## orthorhombic Rb4I3BrF4 (Amm2, #38)
GW (G0W0 from r2SCAN) results
calculated band gap: 4.55 eV

## orthorhombic HfTiC (Pmn21, #31)
HSE06 results
E_f: -0.71 eV per atom

## tetragonal Ti4TaCo3 (P4/mmm, #123), under uniaxial strain of -0.8% in the [110] direction
r²SCAN results
lowest optical-branch frequency at the BZ center (negative for an imaginary mode): 69.21 cm^-1

## trigonal RbSrRhF6 (P312, #149)
AM05 results
remark: doubtful
me*: 4.40 m0

## MgInNO (Pmc21)
r²SCAN results
mean atomic volume: 13.9 Å³/atom

## Sc10CuAu (I4/mmm)
PBEsol results
lowest optical-branch frequency at the BZ center (negative for an imaginary mode): 45.09 cm^-1

## delta-Sb2Te, under uniaxial strain of -0.8% in the [1-100] direction
LDA results
near-Fermi-level density of states (DOS, window half-width ≈ 0.2 eV): 0.095 states/eV per atom
E(ε) − E(0): 0.319 meV/atom
σ_uniaxial (tensile > 0): -0.407 GPa

## rhombohedral Al5N2P2As (R3m, #160), under uniaxial strain of -3% in the [1-100] direction
PBEsol results
near-Fermi-level density of states (DOS, window half-width ≈ 0.2 eV): 0.085 states/eV per atom
E(ε) − E(0): 5.158 meV/atom
σ_uniaxial (tensile > 0): -3.457 GPa

## monoclinic Li2Ga2SeTe3 (C2, #5)
r²SCAN results
direction-averaged hole mass mh (harmonic mean): 0.399 m0
Hill shear modulus: 15.77 GPa
modulus of elasticity (Hill average): 40.61 GPa
ν_VRH: 0.288
longitudinal sound speed in the polycrystalline material: 3.422 km/s

## tetragonal In4AlPAs4 (I-4m2, #119)
r²SCAN results
E_f: -0.43 eV per atom

## orthorhombic Ta2Ti2CN (Imm2, #44)
PET-OMat-S (machine-learned potential) results
lowest optical-branch frequency at the BZ center (negative for an imaginary mode): 118.1 cm^-1

## rhombohedral In6GaP2As5 (R3m, #160)
HSE06 results
calculated band gap: 0.39 eV

## Cs2LiCdF6 (I4/mmm)
SevenNet-0 (machine-learned potential) results
E_f: -2.34 eV per atom

## monoclinic Ni2CuZn (C2/m, #12), cell parameters taken from Ir2CuZn
PET-OMat-S (machine-learned potential) results
remark: without LO-TO splitting
top zone-centre optical mode: 186 cm^-1

## ScS2 (C2/m)
PBEsol results
lowest optical-branch frequency at the BZ center (negative for an imaginary mode): 109.5 cm^-1
mean high-frequency relative permittivity: 9.461
static refractive index n(0) averaged over directions: 3.076

## trigonal gadolinium oxyselenide (P-3m1, #164)
r²SCAN results
mean atomic volume: 18.0 Å³/atom
experimental value: volume = 17.81 Å³/atom (diffraction)